Simulation summary

crystal & symmetry & case & functional & remark & result & measured \\
\hline
TlHf2TaO8 & P1 & - & DFT (r2SCAN) & - & crystallographic density D$_x$ 10.24 g/cc; decomposition energy (negative if stable) 54 meV atom⁻¹; cohesive energy per atom 6.72 eV atom⁻¹ & - \\
Be$_8$O$_2$N$_3$F$_3$ & P-3m1 & - & r²SCAN+rVV10 & - & crystallographic density D$_x$ 2.90 g/cc; decomposition energy (negative if stable) 26 meV atom⁻¹; cohesive energy per atom 5.68 eV atom⁻¹ & - \\
ScNbS$_2$Br$_5$ & C2/m & - & r²SCAN+D4 & - & atomic volume 27.6 Å³ per atom & - \\
CaCo2Si2 & I4/mmm & - & DFT (r2SCAN) & - & shear modulus 90 GPa; modulus of elasticity 217 GPa & - \\
HfNbGaC & P3m1 & - & DFT-PBEsol & metallic, and in good metals electrons carry most of the heat & average sound velocity v$_m$ 3.21 km/s; max. P-wave velocity V$_P$ over all directions 5.91 km/s; minimum sound velocity over all directions 2.34 km/s; longitudinal acoustic impedance of the polycrystalline aggregate 52.4 MRayl; amorphous limit of the lattice thermal conductivity at 300 K from the Cahill model 0.91 W/(m K) & - \\
Li$_7$N$_2$F & P-3m1 & - & DFT (r2SCAN) & - & atomic volume 8.8 Å³ per atom & - \\
CsCuHgS$_2$ & Cm & - & DFT (r2SCAN) & - & E$_{form}$ -0.64 eV atom⁻¹ & - \\
K$_2$SiAs$_2$ & Ibam & - & hybrid DFT (HSE06) & - & calculated lowest direct bandgap 2.11 eV; crystallographic density D$_x$ 2.85 g/cc; decomposition energy (negative if stable) -116 meV atom⁻¹ & - \\
Bi2GaTe3Cl3 & R-3 & no spin & r²SCAN+rVV10 & - & E$_{form}$ -0.71 eV atom⁻¹ & - \\
FeNi$_2$Sn$_2$ & P3m1 & - & DFT (r2SCAN) & - & crystallographic density D$_x$ 8.55 g/cc; decomposition energy (negative if stable) 128 meV atom⁻¹; cohesive energy per atom 4.14 eV atom⁻¹; density of states at the Fermi energy 0.42 per eV per atom & - \\
LiMnF$_3$ & Pm-3m & - & DFT (r2SCAN) & - & crystallographic density D$_x$ 4.21 g/cc; decomposition energy (negative if stable) 341 meV atom⁻¹; cohesive energy per atom 4.15 eV atom⁻¹ & - \\
Li3GaI6 & C2/m & - & r²SCAN+rVV10 & - & net spin moment 0.00 Bohr magnetons per atom & - \\
BiUTe & P4/nmm & - & r²SCAN+rVV10 & the magnetic order is undecided & net spin moment 0.97 Bohr magnetons per atom & saturation moment per atom 0.7333 μB (single crystal, along c, 2 K, VSM magnetisation against field) \\
Li$_3$Mg$_2$Hg$_2$ & R-3m & - & DFT (r2SCAN) & - & crystallographic density D$_x$ 5.82 g/cc; decomposition energy (negative if stable) 29 meV atom⁻¹; cohesive energy per atom 1.57 eV atom⁻¹; density of states at the Fermi energy 0.30 per eV per atom & - \\
Mn$_7$Ge$_2$ & P-3m1 & - & DFT-PBE & - & largest atomic magnetic moment 2.55 μB; μ$_{0M}$ 0.47 T; spin polarization ratio at the Fermi energy (absolute value) 69 %; magnetic energy difference ΔE = E$_{other}$ − E$_{FM}$ (lowest-energy other order) 7 meV per magnetic atom & - \\
orthorhombic MnCoSi & Pnma & - & DFT (r2SCAN) & - & largest atomic magnetic moment 3.36 μB; μ$_{0M}$ 1.28 T; spin polarization ratio at the Fermi energy (absolute value) 1 %; magnetic energy difference ΔE = E$_{other}$ − E$_{FM}$ (lowest-energy other order) 77 meV per magnetic atom & ordered moment 2.6 μB (TiNiSi type, for Mn) \\